Crystal; Symmetry; Case; Theory; Result; measured
V3Mn intermetallic; Pm-3n; -; DFT (PBE); net spin moment 0.00 Bohr magnetons per atom; -
VWNF5; P4cc; -; r²SCAN+rVV10; "density ρ 4.86 g/cc; energy above the lowest-energy combination of other phases 179 meV per atom; atomization energy per atom 5.27 eV atom⁻¹; electronic density of states at the Fermi level N(EF) 0.79 per eV per atom"; -
α-calcium borohydride; Fddd; -; HSE06 hybrid DFT; formation energy per atom -0.38 eV atom⁻¹; -
gallium vanadate; C2/m; -; r2SCAN meta-GGA; net spin moment 0.00 Bohr magnetons per atom; -
LiGaGeS4; I-4; -; HSEsol; atomic volume 21.3 Å³/atom; -
nickel molybdenum oxide NiMo2O7; R-3; -; r²SCAN+U; constant-volume thermal pressure coefficient γV (r2SCAN+U, 300 K) 0.52 MPa/K; -
CuScP2Se6; P-31c; -; r2SCAN meta-GGA; "density ρ 4.38 g/cc; energy above the lowest-energy combination of other phases -10 meV per atom; atomization energy per atom 3.59 eV atom⁻¹"; -
U2Pt2Sn intermetallic; P4_2/mnm; no spin; r2SCAN meta-GGA; calculated VBM–CBM gap 0.00 eV; U2Pt2Sn (P42/mnm): band gap = 0 eV (a metal, no gap)
GdAg2 intermetallic; I4/mmm; -; r2SCAN meta-GGA; formation energy per atom -0.25 eV atom⁻¹; -
TaIrSn intermetallic; F-43m; -; DFT (PBE); atomic volume 20.2 Å³/atom; -
lanthanum rhodium telluride LaRhTe; P3m1; -; r2SCAN meta-GGA; "electronic DOS at the Fermi energy normalised by its emptier-side mean 0.17; emptier-side mean DOS ⟨N(E)⟩ 0.47 per eV per atom"; -
manganese zinc antimonide MnZnSb; P2_1/m; -; r2SCAN meta-GGA; "maximum local magnetic moment 3.66 μ_B; absolute DOS spin polarization at EF 0.0 %"; -
Rb2NaSbCl6; Fm-3m; -; r²SCAN+rVV10; net spin moment 0.00 Bohr magnetons per atom; -
K3Rh; Fm-3m; -; r²SCANh; "calculated smallest direct gap 0.35 eV; density ρ 2.86 g/cc"; -
LiMnO(AsO4); P-1; -; derived from a Pourbaix diagram (r²SCAN+U, with tabulated energies of ions and oxides); largest thermodynamic driving force for aqueous decomposition at pH 0 over the 1.23 to 1.8 V potential window, normalized per Mn atom 1.81 eV; -
niobium manganese boride Nb2MnB6; P6/mmm; -; r2SCAN meta-GGA; bulk modulus K 232 GPa; -
Mg2B6O11; C2; -; r²SCAN0; "calculated smallest direct gap 10.07 eV; density ρ 3.34 g/cc"; -
magnesium rhodium arsenide MgRh6As4; P-6m2; -; DFT (PBE); "shear modulus G 51 GPa; elastic modulus 140 GPa"; -
HoScO2Br2; Pmmn; temperature: 300; Boltzmann equation in r²SCAN+rVV10; "average lattice thermal conductivity at 300 K from the Boltzmann transport equation with r2SCAN 6.10 W/m·K; r2SCAN BTE phonon thermal conductivity κph in the direction of poorest heat conduction at 300 K 0.37 W/m·K; ratio of largest to smallest principal lattice thermal conductivity at 300 K from the phonon Boltzmann equation at the r²SCAN level 24.41; average phonon broadening relative to mode frequency at 300 K from the BTE with the r2SCAN functional 2.1 %; off-diagonal share of the lattice thermal conductivity at 300 K from r2SCAN Boltzmann transport 3 %"; -
Ba2Ag2FeO2Se2; I4/mmm; -; DFT (PBEsol); density ρ 7.02 g/cc; -
Eu2AlUO6; Fm-3m; -; r2SCAN meta-GGA; formation energy per atom -3.36 eV atom⁻¹; -
Ba2Pd4GaSn intermetallic; Pmm2; -; PBEsol, at 300 K with vibrations; mean atomic volume at T = 300 K from the PBEsol functional with lattice vibrations 24.27 Å³/atom; -
CsCuTh(CN2)3; P6_3; -; r²SCANh; formation energy per atom -0.50 eV atom⁻¹; -
spinel cadmium thioaluminate; -; -; r2SCAN meta-GGA; formation energy per atom -1.14 eV atom⁻¹; -
RuBe2 intermetallic; P-62m; no spin; r2SCAN meta-GGA; "shear modulus G 137 GPa; elastic modulus 337 GPa"; -
Mn2Be17 intermetallic; P-6m2; -; r2SCAN meta-GGA; "density ρ 2.72 g/cc; energy above the lowest-energy combination of other phases 37 meV per atom; atomization energy per atom 3.79 eV atom⁻¹; electronic density of states at the Fermi level N(EF) 0.22 per eV per atom"; -
potassium copper chloride KCuCl2; I-42d; -; DFT (PBE); "density ρ 2.82 g/cc; atomization energy per atom 2.99 eV atom⁻¹"; -
platinum boride Pt4B3; R3m; -; r2SCAN meta-GGA; net spin moment 0.00 Bohr magnetons per atom; -
SrLaCrTcO6; R3; -; r2SCAN meta-GGA; "density ρ 6.52 g/cc; atomization energy per atom 6.05 eV atom⁻¹"; -
nickel scandium ruthenium oxide Ni2ScRuO6; R3; -; r²SCAN+U; net spin moment 0.30 Bohr magnetons per atom; -
tin(II) bromide; C2/m; -; rVV10; density ρ 4.79 g/cc; SnBr2 (Pnma): density = 4.923 g/cm³
scandium tungstate; R32; -; r2SCAN meta-GGA; calculated VBM–CBM gap 4.61 eV; -